Calculated properties

MACE-MPA-0 (machine-learned potential) predicts that Al6CuAg2 (Immm) has an enthalpy of formation of -0.06 eV per atom.

PET-OMat-S (machine-learned potential) predicts that AgCuAl3 (Imm2) has an enthalpy of formation of -0.04 eV per atom.

PET-OMAD-S+D3(BJ) (machine-learned potential) gives Al3GaIn3As7 (R3m) an incompressibility of 65 GPa.

HSE06 hybrid DFT gives RbScSSe (R3m) (on the lattice of KScSSe) a calculated minimum direct energy gap of 3.380 eV, a Hill shear modulus of 33.99 GPa, an E_VRH of 85.80 GPa, an elastic modulus C11 of 103.1 GPa, an elastic modulus C12 of 32.51 GPa and an elastic modulus C13 of 40.40 GPa.

r2SCAN meta-GGA predicts that NbKN2 (Fd-3m) has a CBM effective mass of 0.46 m_0.

DFT (PBEsol) predicts that delafossite CoPdO2 (+1.2% shear strain between [1-100] and [0001]) has a density of states within about 0.2 eV of the Fermi energy of 0.169 states/eV per atom, a mean carrier speed at the Fermi energy of 5.061 10⁵ m/s, an energy relative to the unstrained structure of 0.277 meV atom⁻¹ and a shear stress of 0.729 GPa.

HSE06 hybrid DFT predicts that CuAu3 (P63/mmc) has an enthalpy of formation of -0.04 eV per atom. Measurements on CuAu3 (phase not stated) find a formation enthalpy of -16.1 kJ/mol (298 K).

EAM (force field) predicts that Cu5Ag2 (C2/c) has a lowest zone-center optical phonon frequency (negative if imaginary) of 56.30 cm⁻¹.

HSE03 predicts that RuLiO3 (R-3) (remark: doubtful: the gap is so narrow that the bands may be crossed or inverted) has a calculated minimum direct energy gap of 0.171 eV.

r2SCAN meta-GGA gives perovskite strontium ferrate(IV) (-1% biaxial strain in the (001) plane) a net magnetic moment μ of 0.78 μB per atom. Experimentally, unstrained SrFeO3 (Pm-3m) has a saturation moment per atom of 0.7 μB (in a saturating field, 4 K, pulsed-field magnetization along [111]).

r2SCAN meta-GGA predicts that Ga3Pt4Mg (R-3m) (at 8 GPa) has a density of states within about 0.2 eV of the Fermi energy of 0.261 states/eV per atom.

DFT-LDA gives C4Br4S3 (P-1) (at 3 GPa) a directionally averaged hole effective mass (harmonic mean) of 2.450 m_0.

r²SCAN+D3(BJ) gives SnInSb (F-43m) a density of states within about 0.2 eV of the Fermi energy of 0.644 states/eV per atom and a mean carrier speed at the Fermi energy of 9.843 10⁵ m/s.

HSE06 hybrid DFT gives PtHf3 (Pm-3n) (remark: doubtful: it includes the strain energy of another functional's geometry) an enthalpy of formation of -0.58 eV per atom.

HSE06 hybrid DFT predicts that Ag2Sr (P6/mmm) has an enthalpy of formation of -0.26 eV per atom.

WC predicts that Zr4O2SbS (P-6m2) (+1.5% shear strain between [0001] and [1-100]) has a density of states within about 0.2 eV of the Fermi energy of 0.515 states/eV per atom.